Computed values

When HgSn₄SeTe₄ [I4mm, no. 107] is calculated with LDA, the calculated band gap is 0.00 eV.

When MoRaF₆ [R-3m, no. 166] is calculated with LMBJ, the calculated band gap is 0.00 eV.

When 2H delafossite AlAgO₂ ((11-20)-plane biaxial strain: -1.2%) is calculated with DD-r2SCANH, the calculated band gap is 3.38 eV. In the lab, unstrained AlAgO2 (Pna21) shows a band gap of 2.95 eV (powder).

We ran r²SCAN on Cr6InSi [Pm-3] (-1% biaxial strain in the (001) plane) and found that its calculated band gap is 0.00 eV.